Crystal; Space group; Case; experimental value; Theory; Remark; Result
(11-20) Hg2Cd2STe3 surface; R3m; 4.5 Å slab; -; r2SCAN; -; electron affinity χ 3.68 eV
(10-11) CoMgO3 surface; R-3; 8.1 Å slab; -; HSE06; -; ionisation energy 6.39 eV
(11-20) PbKP surface; P6_3mc; 6.2 Å slab; -; r2SCAN+SOC; doubtful: it includes the strain energy of another functional's geometry; surface formation energy 0.42 J/m^2
MoCs2OBr5; I4mm; F_{O} center, 1-in-4 replacement; -; PBEsol; -; "total spin moment per cell 5 Bohr magnetons; highest spin moment of any atom 1.100 Bohr magnetons"
PdRuZr2; P4/mmm; Ag_{Ru} center, 1-in-8 replacement; -; r2SCAN; -; electronic DOS in a window of about ±0.4 eV centered on the Fermi energy 0.813 states/eV per atom
Nb2Pt3S8Se2; P-3m1; Bi substituting for Se, 1 in 6; -; LDA; doubtful: it includes the strain energy of another functional's geometry; energy of substitution 0.68 eV
Fe5Si3; Cmmm; -; Fe5Si3 (P63/mcm): band gap = 0 eV (metallic, no gap); PBEsol+DMFT; -; calculated VBM–CBM gap 0.00 eV
B-Ta2O5; C2/c; Ir_{Ta} center, 1-in-8 replacement; undoped Ta2O5 (phase not stated): band gap = 4.0 eV (approximate); HSE06; -; "calculated largest energy gap near the Fermi level 1.755 eV; calculated ε(lowest unoccupied) − ε(highest occupied) 1.755 eV; total spin moment per cell 2 Bohr magnetons"
Ga2AlRu12; I4/m; -; -; SCAN; -; electronic DOS in a window of about ±0.4 eV centered on the Fermi energy 1.124 states/eV per atom
In8Se7S; P3m1; neutral F_{i} center, supercell of 48 atoms; -; r2SCAN+D4; doubtful: the moment doesn't fit the electron count, so bands are partly filled on this k-mesh; "total spin moment per cell 0.556 Bohr magnetons; highest spin moment of any atom 0.046 Bohr magnetons"
(11-20) GaZn2CuY4 surface; R-3m; 12.4 Å slab; -; LDA; -; electronic DOS in a window of about ±0.2 eV centered on the Fermi energy 0.951 states/eV per atom
(100) In5Ti2Zr surface; I4/mmm; 6.4 Å slab; -; r2SCAN; -; WF 4.20 eV
W2VCN2; P-6m2; neutral N_{C} center, supercell of 24 atoms; -; PBEsol+DMFT; -; "max. long-lived d moment (PM state) 0.189 Bohr magnetons; max. d-shell μ_inst 1.722 Bohr magnetons"
(100) AlFe5Mn2 surface; I4/mmm; 3.9 Å slab; -; PBEsol+SOC; doubtful; WF 4.84 eV
(100) NbTaHf2O8 surface; Cmm2; 10.2 Å slab; -; SevenNet-l3i5 (machine-learned potential); doubtful: a label or description may not fit the structure that was computed; surface formation energy 0.69 J/m^2
Mg8SrBa3; R3m; neutral V_{Sr} center, 48-atom supercell, referenced to the pure elements; -; r2SCAN; doubtful: it includes the strain energy of another functional's geometry; formation enthalpy 1.62 eV
Pb6S2SeTe3; C2/m; (010) surface, 19.7 Å film; -; vdW-DF2; -; calculated VBM–CBM gap 0.49 eV
Al4InAs4Sb; Cm; -; -; HSE06; -; harmonic mean of the directional hole effective masses 0.261 m0
BiPd6O8; Fm-3m; -; -; MS1; -; electronic DOS in a window of about ±0.4 eV centered on the Fermi energy 0.208 states/eV per atom
Pb4S3Te; Pm; -; -; r2SCAN+rVV10; -; "calculated largest energy gap near the Fermi level 0.639 eV; calculated ε(lowest unoccupied) − ε(highest occupied) 0.639 eV"
Ta4CaO11; P6_322; -; band gap = 4.5 eV (optical transmission); vdW-DF3-opt2; -; "calculated largest energy gap near the Fermi level 3.615 eV; calculated ε(lowest unoccupied) − ε(highest occupied) 3.615 eV"
(100) WTi2CaO8 surface; C2/m; 3.5 Å slab; -; r2SCAN; -; electron affinity χ 4.51 eV
LuClBr2; C2/m; -; -; r2SCAN+D3(BJ); -; formation enthalpy -2.39 eV atom⁻¹
Ga2InPAs2; Cm; -; -; HSE06; -; "calculated largest energy gap near the Fermi level 1.202 eV; calculated ε(lowest unoccupied) − ε(highest occupied) 1.202 eV"
Cd3Pb3S4Se2; Cm; -; -; vdW-DF-cx; -; "calculated largest energy gap near the Fermi level 0.991 eV; calculated ε(lowest unoccupied) − ε(highest occupied) 0.991 eV"
Pb7S3Se3Te; Cm; -; -; HSE06; -; "calculated largest energy gap near the Fermi level 0.806 eV; calculated ε(lowest unoccupied) − ε(highest occupied) 0.806 eV"
Ru2CaBa3O9; P-3m1; -; -; PBEsol; -; electronic DOS in a window of about ±0.4 eV centered on the Fermi energy 0.585 states/eV per atom
InCu2BaS4; I-42m; Ga_{In} center, 1-in-4 replacement; -; PET-OMAD-S (machine-learned potential); -; energy of substitution -0.42 eV
CoFeSrSi2; I-4m2; -; -; PBEsol+DMFT; -; "max. long-lived d moment (PM state) 0.294 Bohr magnetons; max. d-shell μ_inst 1.702 Bohr magnetons; quasiparticle mass enhancement 1/Z 1.323"
NiPt3Se8; R-3m; Br_{Se} center (next to 3 Pt), 1-in-32 replacement; -; rVV10; -; electronic DOS in a window of about ±0.4 eV centered on the Fermi energy 0.338 states/eV per atom
GaCr2C MAX phase; P6_3/mmc; -; -; PBEsol; -; electronic DOS in a window of about ±0.4 eV centered on the Fermi energy 0.901 states/eV per atom
GaZn2AgS2Se2; Cm; -; -; BEEF-vdW; -; atomic volume 23.5 Å^3/atom